Computed values

AlB2-type titanium diboride / PET-OMAD-S (machine-learned potential) / shear modulus (Hill average): 248.4 GPa / Young's modulus (Hill average): 555.1 GPa / elastic constant C11: 635.3 GPa / elastic constant C12: 61.72 GPa / elastic constant C13: 90.29 GPa / elastic constant C33: 443.8 GPa; vs experimental value: shear modulus 263 GPa (isotropic average), Young's modulus 565 GPa (polycrystal, 293 K, evaluated trend of published measurements), C11 690 GPa (hexagonal, single crystal, 298 K), C12 48 GPa (single crystal, dynamic resonance), C13 99 GPa (hexagonal), C33 458.1 GPa (single crystal, 300 K)
smithsonite (zinc carbonate), P = 2.5 GPa / DFT (PBEsol) / shear modulus (Hill average): 58.62 GPa / Young's modulus (Hill average): 154.8 GPa / elastic constant C11: 278.0 GPa / elastic constant C12: 127.1 GPa / elastic constant C13: 93.56 GPa
rock-salt rubidium iodide (#225) / DFT (PBEsol) / shear modulus (Hill average): 5.29 GPa / Young's modulus (Hill average): 13.68 GPa / elastic constant C11: 27.32 GPa / elastic constant C12: 2.92 GPa / elastic constant C44: 2.78 GPa / Poisson's ratio (Hill average): 0.294; vs experimental value: shear modulus 4.9 GPa (polycrystal, 298 K), Young's modulus 13 GPa (polycrystal, 298 K), C11 25.6 GPa (rock-salt, single crystal, 300 K), C12 3.68 GPa (cubic, single crystal, 260 K), C44 2.81 GPa (single crystal, 240 K), Poisson's ratio 0.303 (rock salt, 298 K, Hill average of measured single-crystal constants, ultrasonic pulse)
tetragonal WIr2Al (#123) / PET-MAD-S 1.6 (machine-learned potential) / shear modulus (Hill average): 149.4 GPa / Young's modulus (Hill average): 370.1 GPa / elastic constant C11: 476.9 GPa / elastic constant C12: 84.22 GPa / elastic constant C13: 163.7 GPa / elastic constant C33: 349.8 GPa
full-Heusler ZrNi2Ga / PET-OMAD-S (machine-learned potential) / shear modulus (Hill average): 25.56 GPa / Young's modulus (Hill average): 72.67 GPa / elastic constant C11: 188.1 GPa / elastic constant C12: 137.1 GPa / elastic constant C44: 25.60 GPa / Poisson's ratio (Hill average): 0.421
NaInO2 (R-3m) / DFT (PBEsol) / shear modulus (Hill average): 58.31 GPa / Young's modulus (Hill average): 146.2 GPa / elastic constant C11: 221.8 GPa / elastic constant C12: 74.73 GPa / elastic constant C13: 44.77 GPa
tetragonal platinum(II) sulfide, P = 7.5 GPa / DFT (PBEsol) / shear modulus (Hill average): 28.04 GPa / Young's modulus (Hill average): 80.02 GPa / elastic constant C11: 243.1 GPa / elastic constant C12: 92.48 GPa / elastic constant C13: 182.5 GPa
body-centered cubic tantalum, P = 8 GPa / PET-OMAD-S (machine-learned potential) / shear modulus (Hill average): 29.96 GPa / Young's modulus (Hill average): 85.72 GPa / elastic constant C11: 238.0 GPa / elastic constant C12: 189.0 GPa / elastic constant C44: 34.30 GPa / Poisson's ratio (Hill average): 0.430; vs experimental value: Ta (Im-3m) at ambient pressure: shear modulus 69 GPa (annealed), C44 81.8 GPa (single crystal, 298 K), Poisson's ratio 0.337; Ta (bcc, Im-3m) at ambient pressure: C12 161 GPa (single crystal, 298 K); Ta (body-centered cubic, Im-3m) at ambient pressure: Young's modulus 186 GPa (298 K); Ta (cubic, Im-3m) at ambient pressure: C11 260.23 GPa (single crystal, 298 K)
hexagonal CuPt (#187) / PET-OMAD-S (machine-learned potential) / shear modulus (Hill average): 71.69 GPa / Young's modulus (Hill average): 192.4 GPa / elastic constant C11: 346.7 GPa / elastic constant C12: 164.1 GPa / elastic constant C13: 120.5 GPa / elastic constant C33: 327.7 GPa
cubic Ta3AlC (#221) / PET-OMAD-S (machine-learned potential) / shear modulus (Hill average): 57.71 GPa / Young's modulus (Hill average): 158.7 GPa / elastic constant C11: 342.9 GPa / elastic constant C12: 145.5 GPa / elastic constant C44: 39.67 GPa / Poisson's ratio (Hill average): 0.375
AlScIn2N4 (R3m) / DFT (PBEsol) / shear modulus (Hill average): 118.2 GPa / Young's modulus (Hill average): 297.2 GPa / elastic constant C11: 377.9 GPa / elastic constant C12: 133.4 GPa / elastic constant C13: 100.2 GPa
Sc3AlN4 (I4/mmm), +0.5% biaxial strain in the (001) plane / DFT (PBEsol) / shear modulus (Hill average): 162.4 GPa / Young's modulus (Hill average): 388.4 GPa / elastic constant C11: 384.4 GPa / elastic constant C12: 106.6 GPa / elastic constant C13: 124.9 GPa
tetragonal In2GaPAs2 (#119) / SevenNet-0 (machine-learned potential) / shear modulus (Hill average): 23.37 GPa / Young's modulus (Hill average): 61.03 GPa / elastic constant C11: 87.46 GPa / elastic constant C12: 30.73 GPa / elastic constant C13: 39.42 GPa / elastic constant C33: 77.87 GPa
D022 TiAl3 (I4/mmm) / EAM (force field) (remark: doubtful: it relaxed to a cell whose proportions differ from the given one's by over 8%) / shear modulus (Hill average): 20.40 GPa / Young's modulus (Hill average): 53.69 GPa / elastic constant C11: 71.79 GPa / elastic constant C12: 44.25 GPa / elastic constant C13: 37.27 GPa / elastic constant C33: 60.49 GPa; vs experimental value: shear modulus 93 GPa (tI8, polycrystal, average of single-crystal constants), Young's modulus 216 GPa (DO_22, 298 K), C11 217.7 GPa (tetragonal, single crystal), C12 57.7 GPa (tetragonal, single crystal), C13 45.5 GPa (tetragonal, single crystal), C33 217.5 GPa (tetragonal, single crystal)
marcasite-type iron diselenide / PET-OMAD-S (machine-learned potential) / shear modulus (Hill average): 90.53 GPa / Young's modulus (Hill average): 219.4 GPa / Poisson's ratio (Hill average): 0.211 / longitudinal speed of sound in a polycrystal: 5.763 km/s / transverse speed of sound in a polycrystal: 3.486 km/s / elastic Debye temperature: 456.4 K; vs experimental value: Debye temperature 366 K (calorimetric, near 0 K, from T^3 law)
Pb (Fm-3m) / PET-OMAD-S (machine-learned potential) / shear modulus (Hill average): 8.08 GPa / Young's modulus (Hill average): 22.66 GPa / elastic constant C11: 44.45 GPa / elastic constant C12: 36.13 GPa / elastic constant C44: 12.57 GPa / Poisson's ratio (Hill average): 0.403; vs experimental value: shear modulus 5.5 GPa (fcc), Young's modulus 15.9 GPa (fcc), C11 48.8 GPa (single crystal, 293 K, isothermal), C12 42.3 GPa (at room temperature, on a single crystal), C44 14 GPa (single crystal, 298 K), Poisson's ratio 0.44 (polycrystal, 295 K)
lithium fluoride / DFT-LDA / shear modulus (Hill average): 62.08 GPa / Young's modulus (Hill average): 150.6 GPa / elastic constant C11: 161.2 GPa / elastic constant C12: 50.50 GPa / elastic constant C44: 67.02 GPa / Poisson's ratio (Hill average): 0.213; vs experimental value: shear modulus 48.46 GPa (rock salt, 297 K, adiabatic, Hill average from single-crystal constants, resonance), Young's modulus 91 GPa, C11 114.4 GPa (single crystal, 293 K, ultrasonic), C12 46 GPa (293 K), C44 62.8 GPa (single crystal, 300 K, adiabatic), Poisson's ratio 0.214
trigonal TaWMoAs3 (#156) / SevenNet-0 (machine-learned potential) / shear modulus (Hill average): 47.86 GPa / Young's modulus (Hill average): 131.1 GPa / elastic constant C11: 198.6 GPa / elastic constant C12: 143.6 GPa / elastic constant C13: 137.6 GPa / elastic constant C33: 282.2 GPa
tetragonal RhPtCuAl3 (#99) / PET-OMat-S (machine-learned potential) (remark: doubtful: the cell is unstable against strain in DFT) / shear modulus (Hill average): 38.07 GPa / Young's modulus (Hill average): 105.7 GPa / elastic constant C11: 168.2 GPa / elastic constant C12: 158.2 GPa / elastic constant C13: 141.3 GPa / elastic constant C33: 194.2 GPa
ScAu (Pm-3m) / PET-OMAD-S (machine-learned potential) / shear modulus (Hill average): 39.21 GPa / Young's modulus (Hill average): 105.0 GPa / elastic constant C11: 142.0 GPa / elastic constant C12: 91.41 GPa / elastic constant C44: 52.60 GPa / Poisson's ratio (Hill average): 0.338
tetragonal HfRuPdSi2 (#119) / PET-OMAD-S (machine-learned potential) / shear modulus (Hill average): 92.21 GPa / Young's modulus (Hill average): 237.7 GPa / elastic constant C11: 274.3 GPa / elastic constant C12: 156.3 GPa / elastic constant C13: 121.9 GPa / elastic constant C33: 341.7 GPa
rock-salt SrSe (Fm-3m) / PET-OMAD-S (machine-learned potential) / shear modulus (Hill average): 26.73 GPa / Young's modulus (Hill average): 65.72 GPa / elastic constant C11: 98.90 GPa / elastic constant C12: 11.26 GPa / elastic constant C44: 18.98 GPa / Poisson's ratio (Hill average): 0.229
Ni3Y2S2 (R-3m) / DFT (PBEsol) / shear modulus (Hill average): 42.72 GPa / Young's modulus (Hill average): 111.1 GPa / elastic constant C11: 147.2 GPa / elastic constant C12: 65.15 GPa / elastic constant C13: 67.27 GPa / elastic constant C33: 138.7 GPa
monoclinic tantalum diphosphide (#12) / PET-OMAD-S (machine-learned potential) / shear modulus (Hill average): 101.4 GPa / Young's modulus (Hill average): 251.5 GPa / Poisson's ratio (Hill average): 0.240 / longitudinal speed of sound in a polycrystal: 5.857 km/s / transverse speed of sound in a polycrystal: 3.427 km/s / elastic Debye temperature: 453.1 K